{"compound": "SrLa2Cu3Ag3", "space_group": "P-62m", "method": "r2SCAN", "formation energy [eV per atom]": -0.19}
{"compound": "TiTaNbIr (110) surface", "space_group": "F-43m", "system": "film 13.4 angstroms in thickness", "method": "MS-B86bl", "remark": "doubtful: it includes the strain energy of another functional's geometry", "surface energy [J/m²]": 2.52}
{"compound": "Ca4Mg6ZnIn3", "space_group": "P1", "method": "HSE06", "density of states within about 0.4 eV of the Fermi level [states/eV per atom]": 0.436, "energy of mixing from Ca2Mg3Zn2 and Ca2Mg3In2 in the C2/m structure [meV/atom]": 0.676}
{"compound": "IrAg8", "space_group": "I4/mmm", "system": "neutral vacancy on the Ag sublattice (next to 11 Ag and 1 Ir), 27-atom supercell", "method": "r2SCAN", "mean outward shift of the defect site's first shell of neighbours [Å]": -0.027, "largest shift of a host atom [Å]": 0.067}
{"compound": "Hg3Zn5FeSe9", "space_group": "P3", "system": "distant dopant pair", "method": "PBEsol", "remark": "doubtful: the moment doesn't fit the electron count, so bands are partly filled on this k-mesh", "calculated gap between filled and empty levels [eV]": 0.000}
{"compound": "Y2FeGa6", "system": "(111)-oriented film, thickness: approx. 15 Å, indexing: ordered cell", "method": "PBEsol", "lattice constant a [Å]": 6.056, "mean distance to the nearest neighbour [Å]": 2.538, "height between the outermost atoms [Å]": 12.91}
{"compound": "In5N2AsSb2 (010) surface", "space_group": "Cm", "system": "film 4.0 angstroms in thickness", "method": "r²SCAN+SOC", "electron affinity [eV]": 3.58}
{"compound": "NiAs-type aluminum phosphide", "space_group": "P63/mmc", "system": "Si-for-P substitution, Si doping level: 2.78%", "method": "HISS", "density of states within about 0.4 eV of the Fermi level [states/eV per atom]": 0.124}
{"compound": "Cd5ZnS5Se", "space_group": "Cm", "method": "r²SCAN+rVV10", "formation energy [eV per atom]": -0.84}
{"compound": "AuAg3 (110) surface", "space_group": "Cmcm", "system": "film 9.9 angstroms in thickness", "method": "HSE06", "work function [eV]": 4.16}
{"compound": "Mn3Fe5 (11-20) surface", "space_group": "R-3m", "system": "film 4.8 angstroms in thickness", "method": "PBEsol", "remark": "doubtful", "surface energy [J/m²]": 3.27}
{"compound": "Ta3ZnC2", "space_group": "P63/mmc", "system": "B-for-C substitution, 1-in-16 replacement", "method": "HSE06", "density of states within about 0.4 eV of the Fermi level [states/eV per atom]": 0.291}
{"compound": "Sc3Ru2Co", "space_group": "C2/m", "system": "Fe-for-Ru substitution, 1-in-8 replacement", "method": "r2SCAN", "remark": "doubtful: the cells may be in different spin or electronic states, so their differences needn't come from the stated change", "substitution energy [eV]": 0.79}
{"compound": "ordered CaRhSn0.5Si0.5N", "space_group": "P21/m", "method": "HSE03", "density of states within about 0.4 eV of the Fermi level [states/eV per atom]": 0.169}
{"compound": "RuIr5Ga4", "space_group": "P4/mmm", "method": "v2-sregTM", "density of states within about 0.2 eV of the Fermi level [states/eV per atom]": 0.483}
{"compound": "CaTl2O4", "space_group": "Cmcm", "system": "Cd substituting for Ca, 1 in 6", "method": "PBEsol", "substitution energy [eV]": 4.34}
{"compound": "Ca2PtPd3Si4", "space_group": "C222", "system": "Al-for-Si substitution (site 3 of 3), 1-in-12 replacement", "method": "r2SCAN", "substitution energy [eV]": 0.05}
{"compound": "Mg6IrZn", "space_group": "I4/mmm", "system": "Pt-for-Ir substitution, Pt doping level: 11.1%", "method": "HSE12s", "density of states within about 0.4 eV of the Fermi level [states/eV per atom]": 0.265}
{"compound": "sodium nickel oxide (NaNiO2)", "space_group": "P21/c", "observed": "NaNiO2 (C2/m): volume = 9.98 Å³/atom (diffraction)", "method": "HSE06", "volume [Å³ per atom]": 9.8}
{"compound": "Cu2CdGeTe4", "space_group": "I-42m", "system": "Au-for-Cu substitution, 1-in-8 replacement", "method": "HSE06", "calculated gap between filled and empty levels [eV]": 0.576}
{"compound": "Ba4HfO6", "space_group": "R-3c", "system": "La-for-Ba substitution (6-fold site), 1-in-16 replacement", "method": "PBEsol", "remark": "doubtful", "substitution energy [eV]": -0.40}
{"compound": "CaRuGa2 (11-20) surface", "space_group": "R-3m", "system": "film 8.4 angstroms in thickness", "method": "HSE06", "work function [eV]": 4.31}
{"compound": "VNi (100) surface", "space_group": "P4/nmm", "system": "film 8.8 angstroms in thickness", "method": "HSE06", "density of states within about 0.2 eV of the Fermi level [states/eV per atom]": 0.681}
{"compound": "CaB2C2", "space_group": "I4/mcm", "system": "In-for-Ca substitution, 1-in-8 replacement", "method": "PBEsol", "calculated gap between filled and empty levels [eV]": 0.000}